Calculated properties

- monoclinic ThC2: r2SCAN-L volume 15.6 Å³ per atom; vs experiment: volume = 14.69 Å³/atom (diffraction)
- orthorhombic LaInO3: BLYP formation energy -2.55 eV per atom